| Crystal | Symmetry | System | Theory | Result | experiment |
|---|---|---|---|---|---|
| hexagonal TiNbC2 | P-6m2 | - | DFT-LDA | minimum optical phonon frequency ω_min at the Γ point (imaginary modes negative) 287.9 cm-1 | - |
| 3R-WS2 | - | +3% shear deformation between [1-100] and [11-20] | PET-OMAD-S+D3(BJ) (machine-learned potential) | minimum optical phonon frequency ω_min at the Γ point (imaginary modes negative) 288.4 cm-1; average κ_L at room temperature 119.7 W/m-K; phonon thermal conductivity perpendicular to the c-axis at room temperature 176.2 W/m-K; c-axis lattice thermal conductivity at room temperature 6.466 W/m-K; isotopically pure lattice thermal conductivity κ_pure at room temperature, averaged over x, y and z 153.0 W/m-K | unstrained WS2 (P63/mmc): thermal conductivity = 53 W/(m K) (bilayer), thermal conductivity = 124 W/(m K) (in the basal plane, 295 K), thermal conductivity = 2.9 W/(m K) (along c, 295 K, frequency-domain thermoreflectance) |
| tetragonal AgCuIn2Te4 | I-42m | - | r2SCAN meta-GGA | minimum optical phonon frequency ω_min at the Γ point (imaginary modes negative) 37.42 cm-1; average κ_L at room temperature 3.370 W/m-K; phonon thermal conductivity perpendicular to the c-axis at room temperature 3.441 W/m-K; c-axis lattice thermal conductivity at room temperature 3.228 W/m-K; isotopically pure lattice thermal conductivity κ_pure at room temperature, averaged over x, y and z 3.389 W/m-K | - |
| tetragonal YCoSi | P4/nmm | - | r2SCAN meta-GGA | minimum optical phonon frequency ω_min at the Γ point (imaginary modes negative) 139.9 cm-1 | - |
| orthorhombic Zr4CoCu | Cmmm | - | HISS | minimum optical phonon frequency ω_min at the Γ point (imaginary modes negative) 94.78 cm-1 | - |
| monoclinic Rb2NaGaI4 | P2/m | at a pressure of 1 GPa | DFT (PBEsol) | minimum optical phonon frequency ω_min at the Γ point (imaginary modes negative) 24.44 cm-1; one-third of the trace of the high-frequency dielectric tensor 4.004; directionally averaged long-wavelength refractive index 2.001 | - |
| cubic CmNi2 | Fd-3m | - | r2SCAN meta-GGA | minimum optical phonon frequency ω_min at the Γ point (imaginary modes negative) 101.8 cm-1 | - |
| tetragonal CsCdBi | P4/nmm | +3.6% shear deformation between [100] and [001] | DFT (PBEsol) | minimum optical phonon frequency ω_min at the Γ point (imaginary modes negative) 23.71 cm-1 | - |
| tetragonal PdSn2 | I4/mcm | - | DFT (PBEsol) | minimum optical phonon frequency ω_min at the Γ point (imaginary modes negative) 65.62 cm-1 | - |
| orthorhombic MoP2 | Cmc2_1 | under biaxial strain of -1% in the (100) plane | r2SCAN meta-GGA | minimum optical phonon frequency ω_min at the Γ point (imaginary modes negative) 220.7 cm-1 | - |
| trigonal InAl3P3As | P3m1 | - | r2SCAN meta-GGA | minimum optical phonon frequency ω_min at the Γ point (imaginary modes negative) 58.48 cm-1; one-third of the trace of the high-frequency dielectric tensor 8.002; directionally averaged long-wavelength refractive index 2.829; double refraction (n_e − n_o) 0.078 | - |
| orthorhombic CoNiAgAl | Pmm2 | - | DFT (PBEsol) | minimum optical phonon frequency ω_min at the Γ point (imaginary modes negative) 99.19 cm-1 | - |